First-principles data

HfZnN2 (space group No. 33), (1 1 0) surface plane by r²SCAN (remark: may be polar) → γ_surf 1.80 J m-2
N8O16TcAs7F48 (space group No. 1) by HSE06 → calculated band gap 2.22 eV
palladium monotelluride (PdTe) (space group No. 84), (1 2 0) surface plane by r2SCAN+rVV10 → γ_surf 0.71 J m-2
ordered In0.5Al0.5P (space group No. 115), point defect H_{i} by the study of a defect (r2SCAN, against HSE06's band edges) → formation energy of the defect with the Fermi level at mid-gap, under growth conditions that favour it 1.96 eV
galena (lead sulfide) by G0W0 from r2SCAN (with r2SCAN's spin-orbit coupling added) → smallest direct bandgap in single-shot GW (G₀W₀) with spin–orbit effects 0.42 eV, calculated Eg,dir − Eg (G0W0+SOC) 0.00 eV
Fe2ThGe2 (space group No. 139), no spin by r²SCAN → formation energy per atom -0.29 eV atom⁻¹
antimony triazide (Sb(N3)3) (space group No. 2), (1 0 2) surface plane by r2SCAN+rVV10 → γ_surf 0.23 J m-2
MgHgTe2 (space group R3m), neutral Hg vacancy, Hg-rich by r²SCAN → E_f 1.93 eV
SrPrCu2Ge2 (space group P-3m1) by r²SCAN (remark: 4f moments left out) → magnetization M 0.00 μB per atom
Ag3Dy2CsTe5 (space group No. 63) by r2SCAN+rVV10 → mean atomic volume 30.8 Å³ per atom; vs experiment: volume = 30.92 Å³/atom (293 K, diffraction)
LaNi2Si (space group R-3m), (0001) surface by r²SCAN (remark: on the La side of (0001), next to La) → r²SCAN co-adsorption energy of adjacent H2O fragments -3.49 eV
Ni23B6 (space group Fm-3m) by r²SCAN → mass density 8.51 g/cm^3, energy relative to competing phases 29 meV/atom, cohesive energy 5.14 eV atom⁻¹, density of states at the Fermi level 0.74 per eV per atom